How well do first-principles methods describe PrZn2Al2 (I4/mmm)?

Volume
- calculated, r2SCAN: 19.22 Å³/atom
- measured: 19.64 Å³/atom (diffraction)